rVV10 run on C26H10F2N4S2 (P-1) finished: electron effective mass m* = 1.30 mₑ
r2SCAN run on RhSn2 (Cmce), -1% uniaxial strain along [100] finished: theoretical energy band gap = 0.0 eV [experimental value: unstrained RhSn2 (C16, I4/mcm): band gap = 0 eV (a metal, no gap)]
HSE06 run on BaHfSb2O8 (C2/m), -1.5% biaxial strain in the (001) plane finished: atomic volume = 17 A^3/atom
HSE06 run on Sn₄AgCo₁₅ (P4/mmm, No. 123) finished: net spin moment = 1.4 Bohr magnetons per atom
AM05 run on SnAu₂ (Fm3̄m, No. 225) finished: theoretical energy band gap = 0.0 eV
PET-OMat-S (machine-learned potential) run on BiTe (Fm-3m), +1.5% biaxial strain in the (001) plane finished: atomic volume = 35 A^3/atom [experimental value: unstrained BiTe (Fm-3m): volume = 33.85 Å³/atom (diffraction)]
r2SCAN run on Ca2YRuO6 (C2/m) (remark: not the ground state) finished: formation energy from the elements = -2.7 eV per atom
PET-MAD-S 1.6 (machine-learned potential) run on Ga2AlBP3Sb (P3m1), +0.75% biaxial strain in the (0001) plane finished: atomic volume = 20 A^3/atom
CAM-B3LYP run on hexagonal Al₄SiC₄, (0001) plane strained biaxially by -3% finished: theoretical energy band gap = 5.1 eV [experimental value: unstrained Al4SiC4 (hexagonal wurtzite-type Al4SiC4, P63mc): band gap = 2.5 eV (phase modulated spectroscopic ellipsometry)]
SOGGA run on Ni3Ir4 (I4/mmm) finished: electronic density of states near the Fermi level (within about 0.2 eV) = 1.375 states/eV per atom
PBEsol run on MnK₂Br₄ (I4/mmm, No. 139), at the lattice parameters of Rb₂MnBr₄ finished: net spin moment = 0.7 Bohr magnetons per atom
SOGGA run on Cu₃Nb₄ (I4/mmm, No. 139) finished: electronic density of states near the Fermi level (within about 0.2 eV) = 0.891 states/eV per atom
BLYP run on TiMnRhGe (F-43m) finished: atomic volume = 14 A^3/atom
rVV10 run on IrTeBr (R3m) finished: atomic volume = 27 A^3/atom
PBEsol+D3(BJ) run on Ga₃B₂As₄Sb (Cm, No. 8) finished: theoretical direct gap Eg,dir = 0.638 eV
PET-OMat-S (machine-learned potential) run on Al₄CuPt₂ (I4/mmm, No. 139) finished: atomic volume = 15 A^3/atom
MACE-MPA-0 (machine-learned potential) run on PtNi3Si2 (P-6m2) finished: atomic volume = 12 A^3/atom
PBEsol+DMFT run on CrRuLaSi₂ (I4̄m2, No. 119) finished: maximum long-time d-shell magnetic moment in the paramagnetic phase = 2.420 μB, largest instantaneous d-shell moment m_inst = 2.970 μB
PBEsol run on Sn₂CdPbSe₄ (Cccm, No. 66) finished: atomic volume = 26 A^3/atom
SG4 run on SnAg₃Pt₄ (I4/mmm, No. 139), (110) plane strained biaxially by +2.4% finished: strain energy per atom = 15.22 meV per atom, average in-plane normal stress (+ tensile, − compressive) = 6.210 GPa
MACE-MPA-0 (machine-learned potential) run on Pt₂Fe₃Rh₂Ir (Fmmm, No. 69) finished: lowest Γ-point phonon frequency excluding acoustic modes (imaginary reported as negative) = 74.75 cm^-1
HSE06 run on Pd5Au (P4/mmm) finished: atomic volume = 15 A^3/atom
LDA run on Ni3CuO (Pm-3m) finished: electronic density of states near the Fermi level (within about 0.2 eV) = 0.811 states/eV per atom
RS-DDH run on Rb₂SCl₄Br₂ (I4/mmm, No. 139) finished: theoretical direct gap Eg,dir = 3.772 eV